How well do first-principles methods describe RbSmP4O12 (C2/c)?

Volume
- calculated, r2SCAN: 13.76 Å³/atom
- expt.: 13.73 Å³/atom (diffraction)